Calculated properties

Q: What does PBEsol give for monoclinic CsRb3Pd2C4 (space group Cm, monoclinic)?
A: The ΔHf is 0.1 eV atom⁻¹.

Q: What does PBE give for T2-MgAl2C2 (space group P-3m1, trigonal) (remark: doubtful: it includes the strain energy of another functional's geometry)?
A: The ΔHf is -0.1 eV atom⁻¹.

Q: What does LDA give for tetragonal LaNi2P2 (space group I4/mmm, tetragonal)?
A: The ΔHf is -1.1 eV atom⁻¹.

Task: estimate the PW91 result for tetragonal InGaAl2N4 (space group I-4, tetragonal) (remark: doubtful: it includes the strain energy of another functional's geometry).
Answer: ΔHf -1.0 eV atom⁻¹

Task: estimate the RPBE result for calcite-type ZnCO3.
Answer: ΔHf -1.3 eV atom⁻¹
As measured, ZnCO3 (R-3c) has a formation enthalpy of -810.7 kJ/mol, or -1.68 eV/atom (298 K).

Task: estimate the PBEsol result for Sc4S3N (space group Pm-3m).
Answer: ΔHf -1.8 eV atom⁻¹

Task: estimate the r2SCAN result for chalcopyrite-type LiPN2 (remark: doubtful: it includes the strain energy of another functional's geometry).
Answer: ΔHf -0.9 eV atom⁻¹

Q: What does PBEsol give for LiNO3 (space group R-3c)?
A: The ΔHf is -1.1 eV atom⁻¹.
Experiment gives it a formation enthalpy of -482.9 kJ/mol (298.15 K, National Bureau of Standards evaluation of thermochemical measurements).

Task: estimate the TPSS result for GaAl2AsSb2 (space group I-4m2) (remark: doubtful: it includes the strain energy of another functional's geometry).
Answer: ΔHf -0.2 eV atom⁻¹

Task: estimate the SevenNet-0 (machine-learned potential) result for hexagonal AlB2 (space group P6/mmm, hexagonal).
Answer: ΔHf -0.1 eV atom⁻¹
As measured, it has a formation enthalpy of -67 kJ/mol (hexagonal).

Task: estimate the r2SCAN result for trigonal HfMoC (space group P3m1, trigonal).
Answer: ΔHf -0.5 eV atom⁻¹

Q: What does PBEsol give for stishovite (SiO2) (space group P42/mnm, tetragonal)?
A: The ΔHf is -2.7 eV atom⁻¹.
As measured, SiO2 (P42/mnm) has a formation enthalpy of -874.4 kJ/mol (stishovite, 298 K).

Task: estimate the SevenNet-l3i5 (machine-learned potential) result for hexagonal Zr2CN (space group P-6m2, hexagonal).
Answer: ΔHf -1.2 eV atom⁻¹

Q: What does PET-OMAD-S (machine-learned potential) give for tetragonal BeZn2Se3 (space group I-4m2, tetragonal)?
A: The ΔHf is -0.7 eV atom⁻¹.

Q: What does PBEsol+SOC give for B2 TiRu (space group Pm-3m)?
A: The ΔHf is -0.8 eV atom⁻¹.
Measurements on it find a formation enthalpy of -154 kJ/mol (calorimetry).

Q: What does RPBE give for cubic La3ScN (space group Pm-3m, cubic)?
A: The ΔHf is -0.5 eV atom⁻¹.

Task: estimate the PBEsol result for trigonal Ru2RhAg (space group P3m1, trigonal).
Answer: ΔHf 0.2 eV atom⁻¹

Task: estimate the LAK result for A15 V3Si (space group Pm-3n, cubic) (remark: doubtful: it includes the strain energy of another functional's geometry).
Answer: ΔHf -0.4 eV atom⁻¹
In the lab, it shows a formation enthalpy of -36 kcal/mol (298 K).

Task: estimate the r2SCAN result for Ge2Sn (space group I41/amd).
Answer: ΔHf 0.1 eV atom⁻¹

Task: estimate the PBEsol result for ScAl2N3 (space group I-4m2).
Answer: ΔHf -1.5 eV atom⁻¹

Task: estimate the MACE-MPA-0 (machine-learned potential) result for rutile SnO2 (space group P42/mnm) (started as rutile).
Answer: ΔHf -1.8 eV atom⁻¹
In the lab, it shows a formation enthalpy of -138.8 kcal/mol (rutile).

Q: What does r2SCAN give for WC-type NbN (space group P-6m2, hexagonal)?
A: The ΔHf is -1.3 eV atom⁻¹.
When NbN (hexagonal) is measured, the formation enthalpy is -56.8 kcal/mol.

Q: What does PBE give for tetragonal ZrAgCuAl (space group P4mm, tetragonal)?
A: The ΔHf is -0.2 eV atom⁻¹.

Task: estimate the PBE result for GeSiC2 (space group P-4m2).
Answer: ΔHf 0.1 eV atom⁻¹